DFT results

## Cl1 Cr1 S1, 2D sheet, bilayer, parallel stacking, Cl over Cr
HISS results
calculated band-gap energy: 2.79 eV

## CrB-type YGe
r²SCAN+SOC results
calculated band-gap energy: 0.00 eV
measured: band gap = 0 eV (metallic, no gap)

## Fe2 Ir1 Rh1 Ti4 in P4/mmm, #123, 1/1 superlattice
r²SCAN results
calculated band-gap energy: 0.00 eV

## fergusonite LuNbO4 in C2/c
HSE results
calculated band-gap energy: 5.30 eV

## Ga1 Ir4 Pb1 Sn2 in P-6m2, #187, 1/1 superlattice
AM05 results
calculated band-gap energy: 0.00 eV

## monteponite (CdO)
HSE06+D3(BJ) results
calculated band-gap energy: 0.89 eV
measured: optical gap = 2.5 eV

## Ba1 Hg1 O2 in R-3m, #166
HSE results
calculated band-gap energy: 3.79 eV

## Cs2TeSeS4 in P1
HSEsol results
calculated band-gap energy: 1.91 eV

## Cd2 Hg2 Mg2 S4 Se1 Te1 in Cm, #8, 1/1 superlattice
r²SCAN results
calculated band-gap energy: 1.10 eV

## Pt2 Sc3 Ti1 in P4/mmm, #123
r²SCAN results
calculated band-gap energy: 0.00 eV

## Cd1 O6 Ti2 Zn1 in R3, #146, 1/1 superlattice
SCAN results
calculated band-gap energy: 3.27 eV

## Ba1 Bi1 H1 Zn1 in P3m1, #156
LDA results
calculated band-gap energy: 0.27 eV

## Co2 Fe1 Ga1 in Fm-3m, #225
HSE results
calculated band-gap energy: 0.00 eV
measured: band gap = 0 eV (metallic, no gap)

## Mg2Zn2SSe3 in Cm
HSE results
calculated band-gap energy: 2.90 eV

## In1 Mg2 Pt3 in P4/mmm, #123
HSE12 results
calculated band-gap energy: 0.00 eV

## Nb1 Pt1 Ta1 in Fmmm, #69
HISS+SOC results
calculated band-gap energy: 0.00 eV

## TiV3 in P4/nmm
LDA results
calculated band-gap energy: 0.00 eV

## Ag1 Cs3 Cu1 I1 in Pmma, #51, 2/2 superlattice
HSE results
remark: doubtful: the gap is so narrow that the bands may be crossed or inverted
calculated band-gap energy: 0.10 eV

## Ag2 Al1 Y1 in Fm-3m, #225
GGA-PBEsol results
calculated band-gap energy: 0.00 eV

## C1 Co1 Mg1 Ru2 in P4/mmm, #123
GGA-PBEsol results
calculated band-gap energy: 0.00 eV

## Ir2 Pt2 W1 in P4/m, #83, 1/1 superlattice
r²SCAN results
calculated band-gap energy: 0.00 eV

## ZrTa3AlSn in Aem2, 1 + 1 superlattice
LAK results
calculated band-gap energy: 0.00 eV

## As2 Ir3 La2 Ni1 P2 in P-4m2, #115, 1/1 superlattice
r²SCAN results
calculated band-gap energy: 0.00 eV

## Cr1 Mn1 Ti4 in Cmmm, #65, 1/1 superlattice
v2-sregTM results
calculated band-gap energy: 0.00 eV

## Ag2 Bi2 S3 Se3 Sr2 in P-1, #2, 2/2 superlattice
HSE results
calculated band-gap energy: 1.69 eV

## Ag1 Ba1 Bi1 Pd1 Sb1 in Pma2, #28, 2/2 superlattice
GGA-PBEsol results
calculated band-gap energy: 0.00 eV

## Mo1 O3 in P6_3, #173
HSE results
calculated band-gap energy: 3.69 eV
measured: Mo1 O3 (orthorhombic alpha-Mo1 O3, Pnma): band gap = 3.2 eV

## Cd1 S6 Zn5 in R3, #146
LDA results
calculated band-gap energy: 1.71 eV

## fluorite-type PtAl2 in Fm-3m
r²SCAN+SOC results
calculated band-gap energy: 0.00 eV
measured: band gap = 0 eV (a metal, no gap)

## Cr5 Mo1 in Cmmm, #65
r²SCAN+rVV10 results
calculated band-gap energy: 0.00 eV

## B1 Se1, 2D sheet
HISS results
calculated band-gap energy: 3.88 eV

## I2 Pb3 S2 in C2/m, #12
HSE results
calculated band-gap energy: 2.06 eV